DFT results

[LDA] tetragonal Ti2Ag [I4/mmm], uniaxial strain ε = +1.5% along [110]: volume = 16.1 Å³ per atom
[PBE+D3(BJ)] WMoS4 [P-6m2], +3% biaxial strain in the (0001) plane: volume = 18.2 Å³ per atom
[SevenNet-l3i5+D3(BJ) (machine-learned potential)] tetragonal BaCaTi2O6 [P4/mmm], under biaxial strain of -1.6% in the (110) plane: volume = 11.9 Å³ per atom
[PET-OMat-S+D3(BJ) (machine-learned potential)] MgZnO2 [P3m1], +1.6% biaxial strain in the (0001) plane: volume = 12.1 Å³ per atom
[PBE] orthorhombic PtCu2 [Immm]: volume = 13.3 Å³ per atom
[PET-OMat-S (machine-learned potential)] trigonal TaNbMo2C2 [P3m1], P3m1 chemical order, 10% hetero-pairs: volume = 13.3 Å³ per atom
[PBE+D3(BJ)] MgZnNBr [R3m], at 1.5 GPa: volume = 14.5 Å³ per atom
[PET-OMat-S (machine-learned potential)] monoclinic CrMn3O8 [C2/m]: volume = 9.8 Å³ per atom
[rev-vdW-DF2] monoclinic CuFeI4 [Cm]: volume = 30.0 Å³ per atom
[MACE-MPA-0 (machine-learned potential)] antiperovskite Sc3InN [Pm-3m]: volume = 17.9 Å³ per atom [experiment: volume = 17.60 Å³/atom (diffraction)]
[GFN1-xTB (tight binding)] orthorhombic Si2CGe [Pmn21]: volume = 16.2 Å³ per atom
[LDA] trigonal TiMo3Fe8 [P3m1], uniaxial strain ε = -1.5% along [0001]: volume = 11.3 Å³ per atom
[PBE] Ti4AlC2Sn [P-6m2]: volume = 14.6 Å³ per atom
[PBEsol] NaLiH2 [P4/mmm], -2% biaxial strain in the (001) plane: volume = 10.7 Å³ per atom
[PET-OMat-S (machine-learned potential)] TiNb5C5 [Cm]: volume = 12.2 Å³ per atom
[PBE] NaLaFeTaO6 [F-43m] (remark: doubtful): volume = 11.7 Å³ per atom
[AM05] BaYAs [I4/mmm], +1% biaxial strain in the (110) plane: volume = 27.9 Å³ per atom
[LDA] rhombohedral GeC (germanium carbide) [R-3m]: volume = 12.0 Å³ per atom
[PBEsol] monoclinic KCuH2O2 [C2]: volume = 13.8 Å³ per atom
[PBEsol] rhombohedral LiWO2 [R-3m]: volume = 8.9 Å³ per atom
[r2SCAN] monoclinic Ge2Si [Pm]: volume = 21.8 Å³ per atom
[SevenNet-l3i5 (machine-learned potential)] tetragonal LuY2O4Cl [P4/mmm], at a pressure of 3 GPa: volume = 16.2 Å³ per atom
[PBEsol] monoclinic HfTiW2N4O4 [Cm]: volume = 13.1 Å³ per atom
[PBE+D3(BJ)] Mo3PtS8 [P-6m2]: volume = 17.5 Å³ per atom